Calculated properties

We ran DFT (PBE) on InGaZnO4 (R3m, #160) (under +0.8% of biaxial strain in the (0001) plane (on the ordered crystal's own axes)) and found that its unit cell dimension a is 3.383 Å and its cell parameter along the c axis is 25.91 Å. When Ga2Al3As3Sb2 (R3m, #160) is calculated with DFT (PBEsol), the unit cell dimension a is 4.152 Å, the cell parameter along the c axis is 50.93 Å, the mass per unit volume is 4.511 g/cm^3, the mean NN distance is 2.509 Å and the minimum interatomic distance is 2.457 Å. We ran DFT (PBE) on InGaTe2 (P2/m, #10) and found that its unit cell dimension a is 7.412 Å, its b lattice parameter is 4.406 Å and its cell parameter along the c axis is 10.51 Å. Experimentally, LaCrO3 (R-3c) has a = 5.53, c = 13.354 Å (diffraction). When LaCrO3 (R-3c) is calculated with DFT (PBE), the unit cell dimension a is 5.559 Å and the cell parameter along the c axis is 13.32 Å. When arsenic incorporated on the germanium sublattice (next to 3 Ge and 1 Si) in Ge3Si2C (P3m1, #156) (1 in 12) is calculated with DFT (PBEsol), the unit cell dimension a is 3.725 Å, the cell parameter along the c axis is 9.163 Å, the mean dopant-site bond length (CN = 4) is 2.414 Å and the change in cell volume per atom is 0.281 %. Experiment gives VC (face-centred cubic, Fm-3m) a density of 5.77 g/cm³. When VC (Immm, #71) is calculated with DFT (PBE), the unit cell dimension a is 2.942 Å, the b lattice parameter is 2.939 Å, the cell parameter along the c axis is 4.156 Å, the mass per unit volume is 5.818 g/cm^3, the mean NN distance is 2.078 Å and the avg. distance from V to its 6 NNs is 2.079 Å. We ran r2SCAN meta-GGA on NbSi6C7 (R3m) and found that its unit cell dimension a is 3.113 Å and its cell parameter along the c axis is 54.49 Å. We ran DFT (PBEsol) on Zn2AsI (P3m1) and found that its unit cell dimension a is 4.155 Å, its cell parameter along the c axis is 7.184 Å, its mass per unit volume is 5.143 g/cm^3, its mean NN distance is 2.472 Å and its minimum interatomic distance is 2.347 Å.